r2SCAN+rVV10+SOC gives K2PbSnCl6 (space group R3) a volume of 31.4 Å³/atom. PET-MAD-S 1.6 (machine-learned potential) gives W2AlC (space group P63/mmc) a volume of 13.2 Å³/atom. PET-OMat-S (machine-learned potential) predicts that palladium monoselenide (PdSe) (space group P42/mmc) (P = 6 GPa) has a volume of 20.7 Å³/atom. As measured, PdSe (P42/mbc) at ambient pressure has a volume of 19.50 Å³/atom (153 K, diffraction). GFN1-xTB (tight binding) predicts that GaAl3P3Sb (space group R3m) has a volume of 22.5 Å³/atom.